According to PBE, rhombohedral Mg2HfGeO6 [R3, #146] (remark: doubtful) has an orientationally averaged effective hole mass (harmonic average) of 1.721 m_e. According to LDA, orthorhombic TiMoIrAg [Pmm2, #25] has a cell volume per atom of 15 Å³ per atom. According to PBE+U, orthorhombic Cu2FeSiTe4 [Fmm2, #42] (biaxially strained by +1.6% in the (001) plane) has a maximum site-projected spin moment of 3.544 Bohr magnetons. According to PBE, trigonal In6GaAlN8 [P3m1, #156] has an orientationally averaged effective hole mass (harmonic average) of 0.159 m_e. Measurements on HgO (Pnma) find a volume of 16.07 Å³/atom (diffraction). According to PBE+D3, montroydite (HgO) has a cell volume per atom of 18 Å³ per atom. According to rev-vdW-DF2, MoReS4 [R3m] (at 1.5 GPa) has a cell volume per atom of 17 Å³ per atom. At the SevenNet-0 (machine-learned potential) level, tetragonal InBAl2N4 [P-42m, #111] shows a formation energy from the elements of -0.7 eV/atom. At the PBE level, orthorhombic Ta2Nb2AsP3 [Pmm2, #25] (remark: doubtful: the k-mesh, or the interpolation on it, may be too coarse) shows a density of states within about 0.2 eV of the Fermi energy of 0.122 states/eV per atom. According to PW91, rock-salt ZrC [Fm-3m, #225] (biaxially strained by +0.8% in the (110) plane) has a density of states within about 0.2 eV of the Fermi energy of 0.155 states/eV per atom and a Fermi velocity averaged over the Fermi surface of 5.517 10⁵ m/s. At the LDA level, HfSnS4 [Cmmm] (+2% biaxial strain in the (001) plane, other dimensions held) (remark: doubtful) shows a density of states within about 0.2 eV of the Fermi energy of 0.118 states/eV per atom. According to r2SCAN, tetragonal V2MnCo [P4/mmm, #123] (remark: doubtful) has a magnetic moment of 0.5 μB/atom. Experimentally, RbNbO3 (Amm2) has a = 3.991, b = 5.822, c = 5.864 Å (300 K, diffraction, on the paper's own axes). At the PBEsol level, orthorhombic perovskite RbNbO3 (biaxially strained by -1% in the (001) plane) shows a lattice constant a of 3.945 Å, a lattice parameter b of 5.736 Å, a unit cell dimension c of 5.857 Å, a crystal density of 5.673 g/cc, a mean nearest-neighbour (NN) spacing of 2.078 Å and a shortest bond length from Nb to its first coordination sphere of 1.868 Å.